When orthorhombic BaSi (Cmcm) is calculated with PBEsol, the ΔEf is -0.50 eV/atom. In experiments on it, the formation enthalpy is -100.2 kJ/mol (powder, Knudsen effusion vapour pressures).
When hexagonal YCoAl9 (P6_3/mmc) is calculated with PBE, the ΔEf is -0.25 eV/atom.
When tetragonal In3Na5O4 (I4/mmm) is calculated with PBEsol, the ΔEf is -0.94 eV/atom.
We ran PBE on rhombohedral Li2TiMoO6 (R3) and found that its ΔEf is -2.40 eV/atom.
We ran PBEsol on ReMoO6 (P4/mmm) (remark: doubtful: it includes the strain energy of another functional's geometry) and found that its ΔEf is -1.83 eV/atom.
When orthorhombic ZrGe (Cmcm) is calculated with LAK (remark: doubtful: it includes the strain energy of another functional's geometry), the ΔEf is -0.53 eV/atom.
When CdI2-type SnSe2 is calculated with PBE+D3 (remark: doubtful: it includes the strain energy of another functional's geometry), the ΔEf is -0.36 eV/atom. In the lab, it shows a formation enthalpy of -124.7 kJ/mol (298 K).
We ran PBE on orthorhombic Dy5Ni2Cd4 (Pbam) and found that its ΔEf is -0.40 eV/atom.
When HfZrTiO6 (P3m1) is calculated with PBE, the ΔEf is -3.20 eV/atom.
When orthorhombic ordered Ba0.5Sr0.5RuO3 (Imm2) is calculated with PBEsol, the ΔEf is -1.87 eV/atom.
When Pb5C3Ge2 (P3m1) is calculated with optB88-vdW (remark: doubtful: it includes the strain energy of another functional's geometry), the ΔEf is 1.02 eV/atom.
We ran PBE on cubic KNbO3 and found that its ΔEf is -2.55 eV/atom. Measurements on KNbO3 (orthorhombic perovskite, Amm2) find a formation enthalpy of -1336 kJ/mol (powder, 298 K, oxide melt solution calorimetry with thermochemical cycle).
When Zintl phase NaIn is calculated with MACE-MPA-0 (machine-learned potential), the ΔEf is -0.15 eV/atom.
When Hg5S4Se (I-4m2) is calculated with PET-OMat-S (machine-learned potential), the ΔEf is -0.14 eV/atom.
We ran SevenNet-l3i5+D3(BJ) (machine-learned potential) on rhombohedral ordered Mg0.2Cd0.2Zn0.6O (R3m) and found that its ΔEf is -1.58 eV/atom.
When monoclinic Ti2NiAl5 (P2) is calculated with MACE-MPA-0 (machine-learned potential), the ΔEf is -0.25 eV/atom.
When monoclinic Al2GaP2As (Cm) is calculated with PET-OMat-S (machine-learned potential), the ΔEf is -0.50 eV/atom.
We ran PBEsol on NaMgSb (P4/nmm) and found that its ΔEf is -0.51 eV/atom.
When CsCl-type CaTl (Pm-3m) is calculated with MACE-MPA-0 (machine-learned potential), the ΔEf is -0.45 eV/atom. In the lab, it shows a formation enthalpy of -163.2 kJ/mol.
When monoclinic TaVO5 (Pm) is calculated with PBE, the ΔEf is -2.49 eV/atom.
We ran PBEsol on hexagonal Al2NP (P-6m2) (remark: doubtful: it includes the strain energy of another functional's geometry) and found that its ΔEf is 0.19 eV/atom.
When tetragonal Hf5FeSb2 (I4/mcm) is calculated with PBE, the ΔEf is -0.42 eV/atom.
When KBBF (KBe2BO3F2) (R32) is calculated with revPBE+D3(BJ) (remark: doubtful: it includes the strain energy of another functional's geometry), the ΔEf is -2.77 eV/atom.
We ran rVV10 on monoclinic MoSnS4 (P2/m) and found that its ΔEf is -0.54 eV/atom.